According to a calculation of effective masses (r²SCAN on HSE06's structure, without spin-orbit coupling), barium cadmium tungsten oxide (Ba2CdWO6) (space group C2/m, no. 12) has a lowest hole effective mass in any crystal direction of 0.91 mₑ, a m_h* along the heaviest direction of 1.08 mₑ, a VB1–VB2 splitting at the VBM of 0.30 eV, a minimum interband spacing to the next-higher band over near-edge electron states of 0.39 eV and a minimum energy spacing between the highest and second-highest valence bands near the band edge of 0.00 eV.
At the HSE06 level, K2SbAsSe4 (space group C2) shows a computed min. direct gap of 1.99 eV.
According to r2SCAN, caesium hexafluorotantalate (space group R-3, no. 148) has a computed E_g of 7.17 eV.
At the r²SCAN+rVV10 level, lithium aluminium chloride (space group Cmcm, no. 63) shows a density of 2.16 g/cm³, an energy relative to competing phases of 5 meV atom⁻¹ and an atomization energy per atom of 3.72 eV/atom.
According to PBEsol, magnesium nickel silicide (MgNi3Si7) (space group R-3c, no. 167) has a density of 4.56 g/cm³ and a density of states at the Fermi level of 0.38 per eV per atom.
At the r2SCAN level, intermetallic CsPtAg (space group P-6m2, no. 187) shows a total magnetic moment per atom of 0.00 μB/atom.
According to r2SCAN, MgBe4S5 (space group C2) has a total magnetic moment per atom of 0.00 μB/atom.
According to r2SCAN, intermetallic Ba4HgGa (space group P4/mmm, no. 123) has a density of 5.04 g/cm³, an energy relative to competing phases of 5 meV atom⁻¹, an atomization energy per atom of 2.29 eV/atom and a density of states at the Fermi level of 0.70 per eV per atom.
At the r²SCAN with the coupling to phonons level, Li2MgTl (space group F-43m) shows a Sommerfeld constant γ from r2SCAN of 3.60 mJ/(mol K²).
At the r2SCAN level, lanthanum polyphosphate (space group C2/c, no. 15) shows a formation energy per atom of -2.73 eV/atom.
According to r²SCAN+rVV10, barium trisulfide (space group P21212, no. 18) has a formation energy per atom of -1.26 eV/atom.
At the r2SCAN level, KSnAs (space group P63mc) shows a formation energy per atom of -0.50 eV/atom.
According to r2SCAN, sulvanite Cu3NbTe4 has a mean atomic volume of 26.5 Å3/atom.
At the HSE06 level, Sr4N2IF (space group R-3m, no. 166) shows a computed E_g of 2.56 eV.
At the DD-r²SCANH with spin-orbit coupling level, K2Al2As2O7 (space group P-3m1, no. 164) shows a smallest vertical gap relative to the band gap E_g, both from DD-r2SCANH of 0.10 eV.
According to HSE06, of the electrons alone, at long wavelengths, SrSbO2Br (space group Cmcm, no. 63) has a birefringence of 0.131 and a refr. index of 1.980.
At the r²SCAN+rVV10 level, Rb2BaHgSb2 (space group Pmc21) shows a mean atomic volume of 38.3 Å3/atom.
According to PBEsol, quasi-harmonic to first order, L12 TmTl3 has a mean linear thermal expansivity at 300 K calculated with the PBEsol functional of 21.6 10⁻⁶/K, an average Grüneisen parameter at 300 K (PBEsol) of 2.22 and a thermal pressure coefficient αK_T at 300 K (PBEsol) of 3.65 MPa/K.
According to HSE06, CsHBr2 (space group C2/m, no. 12) has a computed E_g of 5.52 eV.
Measurements on RbZn4As3 (P4/mmm) find a band gap of 0.58 eV (polycrystal, Arrhenius fit of intrinsic resistivity above 595 K). According to HSE06, rubidium zinc arsenide (RbZn4As3) (space group R-3m, no. 166) has a computed min. direct gap of 0.64 eV.
At the DD-r²SCANH with spin-orbit coupling level, BaZn3V2O8(OH)2 (space group R-3m, no. 166) shows a computed E_g of 5.84 eV.
At the r²SCAN+rVV10 with independent particles and HSE06's gap, at long wavelengths level, Sr4SbBr5 (space group Immm, no. 71) shows a static birefringence Δn (IPA) of 0.068 and an independent-particle refractive index in the long-wavelength limit of 2.03.
At the PBEsol level, Nd3CuSnS7 (space group P63) (remark: 4f moments left out) shows a total magnetic moment per atom of 0.00 μB/atom.
At the r²SCAN+rVV10 level, magnesium indium nitride (MgInN) (space group P-3m1, no. 164) shows a mean atomic volume of 16.6 Å3/atom.